Experimentally, AgInTe2 (I-42d) has a refractive index of 3.4 (chalcopyrite). Calculations on AgInTe2 (I-42d) (on the r2SCAN+rVV10 structure) with r²SCAN+rVV10 with independent particles and HSE06's gap (remark: at long wavelengths) yield a RI of 3.01 and a birefringence of 0.00816. Calculations on SrCd2Sb2 (P-3m1) with AM05 yield a ΔEf of -0.49 eV atom⁻¹. Experimentally, Sb2Te3 (R-3m) has a formation enthalpy of -13.9 kcal/mol (298 K, EMF). With r²SCAN+D3, we obtain for rhombohedral Sb2Te3 (R-3m) a ΔEf of -0.13 eV atom⁻¹. Experiment gives Ba2YInSe5 (Cmc21) a volume of 29.37 Å³/atom (153 K, diffraction). With r²SCAN, we obtain for Ba2YInSe5 (Cmc21) a volume of 30.4 Å^3/atom. Experiment gives SrH2 (Pnma) a formation enthalpy of -42.3 kcal/mol (distorted PbCl2 type). Calculations on cotunnite-type SrH2 (Pnma) with PBE+D3 yield a ΔEf of -0.62 eV atom⁻¹. In the lab, FeF2 (P42/mnm) shows a C33 of 173.2 GPa (298 K). Calculations on rutile FeF2 (P42/mnm) with B3LYP yield a c33 of 163 GPa, a c44 of 34.9 GPa and a c66 of 76.0 GPa. Calculations on orthorhombic Cd2SnO4 with r²SCAN yield a calculated smallest direct gap of 1.13 eV. Experimentally, SrS (Fm-3m) has a smallest direct gap of 4.83 eV (NaCl type, single crystal, 2 K, direct gap at X point). With GLLB-SC, we obtain for rock-salt SrS (Fm-3m) (r2SCAN+rVV10 optimized structure) a calculated smallest direct gap of 5.37 eV. Experimentally, ZrSnS3 (Pnma) has a volume of 23.63 Å³/atom (295 K, diffraction). With r²SCAN+rVV10, we obtain for ZrSnS3 (Pnma) a volume of 24.0 Å^3/atom. Experiment gives Nb3Au (Pm-3n) a = 5.2 Å (A15). With MS2, we obtain for A15 Nb3Au a lattice parameter a of 5.190 angstrom. Calculations on Bi2CdS4 (C2/m) with HSE06 yield a calculated smallest direct gap of 2.34 eV. Experimentally, TlBr (Pm-3m) has a bulk modulus of 22.43 GPa (CsCl type, single crystal, 300 K, adiabatic, ultrasonic pulse). Calculations on CsCl-type TlBr with optB86b-vdW yield a bulk elastic modulus of 25 GPa. Experiment gives KNb3O8 (Cmcm) a = 3.799, b = 21.16, c = 8.903 Å (diffraction, on the paper's own axes). Calculations on KNb3O8 (Cmcm) with vdW-DF2 yield a lattice parameter a of 3.858 angstrom, a b-axis length of 21.666 angstrom and a cell length c of 9.166 angstrom. Experiment gives RuP4 (P-1) a = 4.713 Å (diffraction, on the paper's own axes). Calculations on β-RuP4 (P-1) with PBEsol yield a lattice parameter a of 4.697 angstrom, a b-axis length of 7.130 angstrom, a lattice angle β of 90.37 deg and an interaxial angle gamma of 100.39 deg. Calculations on Ag8SiS6 (Pna21) with r²SCAN+rVV10 (remark: it relaxed far from the starting structure) yield a crystal cohesive energy of 3.53 eV atom⁻¹. In the lab, GdRh (Pm-3m) shows a volume of 20.27 Å³/atom (diffraction). With vdW-DF3-opt2, we obtain for CsCl-type GdRh a volume of 20.2 Å^3/atom.